Simulation summary

Formula & Symmetry & Case & Functional & Remark & Result & experiment \\
\hline
CaBiO₂Cl(110) & P2₁/m & film thickness 10.2 Å & LAK & - & electron affinity 2.92 eV & - \\
RhNiP & P31m & S substituting for P (3-fold site), 1 in 9 & r²SCAN+SOC & - & density of states within about 0.4 eV of the Fermi level 0.396 states/eV per atom & - \\
Rb₄IrO₄ & C2/m & neutral rubidium vacancy defect (6-fold site), 36-atom cell, chemical potentials of the pure elements & HSE06 & doubtful: it includes the strain energy of another functional's geometry & formation energy 2.31 eV & - \\
Y₄Ag & I4/m & lead-for-silver substitution, site fraction 1/5 & MACE-MPA-0 (machine-learned potential) & - & substitution energy -0.38 eV & - \\
ordered Ge₀.₈₁₂₅Si₀.₁₈₇₅ & R3m & aluminum-for-germanium substitution (site 9 of 13), site fraction 1/39 & PBEsol & doubtful: it relaxed to a cell whose proportions differ from the given one's by over 8% & computed gap between filled and empty levels 0.000 eV & - \\
Hf₃Pd₂NiGaAl₂ & - & film with its surfaces parallel to the (010) planes, ~12 Å slab cut parallel to {10-10} of the hexagonal parent structure, with Cu occupying the outermost Pd sites & HSE12 & - & computed band gap 0.00 eV & - \\
Ti₄Pt₅Zn(101) & P4/mmm & film thickness 11.1 Å & HSE06 & - & density of states within about 0.2 eV of the Fermi level 0.437 states/eV per atom & - \\
HfTiSi2O8 & Pm & S substituting for O (site 8 of 8), 1 in 32 & r²SCAN+D3(BJ)-ATM & - & substitution energy 4.90 eV & - \\
ScGeTaO6 & P42nm & - & HSE06 & - & lattice constant a 4.644 Å; lattice constant c 9.121 Å; density 6.660 g/cm³; mean distance to the nearest neighbour 1.924 Å; shortest distance between two atoms 1.888 Å & - \\
eta-AuSn4 & Ccce & - & SevenNet-l3i5 (machine-learned potential) & - & volume 26.3 Å³ per atom & AuSn4 (Aea2): volume = 24.84 Å³/atom (diffraction) \\
CoPdNi2 & P4/mmm & - & r2SCAN & - & lattice constant a 2.585 Å; lattice constant c 7.038 Å & - \\
Ta₂AlC MAX phase & P6₃/mmc & cobalt-for-tantalum substitution, site fraction 1/16 & MS0 & doubtful: it includes the strain energy of another functional's geometry & substitution energy 2.35 eV & - \\